Simulation summary

beta-cristobalite-type GeO2 (I-42d), (110) surface, 9.0 Å film | LDA | electron affinity (EA): 6.10 eV
CdMn3Sc2Zn3 (Cm, monoclinic) | PBEsol | computed energy gap: 0.00 eV
SrMn2F6 (P-31m), (10-11) surface, 3.5 Å film | HSE06 | mean nearest-neighbour distance: 2.063 Å | film thickness (nucleus to nucleus): 2.469 Å | min. internuclear distance: 2.026 Å
In3Pt2 (P-3m1, trigonal), beryllium-on-indium substitution (11-fold site), on 1 of 18 sublattice sites | SCAN (remark: doubtful: it includes the strain energy of another functional's geometry) | substitution energy: 0.69 eV
Al2CoFe (P4/mmm, tetragonal), iridium-on-cobalt substitution, on 1 of 8 sublattice sites | MACE-MPA-0 (machine-learned potential) | substitution energy: -0.62 eV
AgCNO (P21/m, monoclinic), sulfur-on-oxygen substitution, on 1 of 8 sublattice sites | DD-RSH-CAM | computed widest DOS gap near the Fermi level E_F: 3.945 eV | computed HOMO-LUMO energy gap ΔE_HL: 3.945 eV
MgGa2SiAs4 (I-42m), (100) surface, 5.8 Å film | SCAN (remark: doubtful) | electron work function: 4.62 eV
UN2 (Fm-3m) | HSE06 | V/N: 11.8 A^3/atom; vs experiment: volume = 12.40 Å³/atom (diffraction)
LaCo2 (P6/mmm), (11-20) surface, 3.9 Å film | r2SCAN | density of states within about 0.2 eV of the Fermi energy: 0.831 states/eV per atom | spin polarisation in the vicinity of the Fermi level: -42.57 % | largest local spin magnetic moment μ_spin: 1.711 μB
CaF2-type Al2Pt, gallium-on-platinum substitution, on 1 of 16 sublattice sites | GAM (remark: doubtful) | substitution energy: 1.61 eV
Nb6VPt (I4/mmm) | PET-OMAD-S (machine-learned potential) | wavenumber of the lowest-lying optical phonon at the Brillouin zone centre (negative if imaginary): 101.9 cm^-1
Mg3OSn2Sr3 (P1, triclinic) | MS-PBEl (remark: doubtful: it includes the strain energy of another functional's geometry) | E_form: -0.80 eV atom⁻¹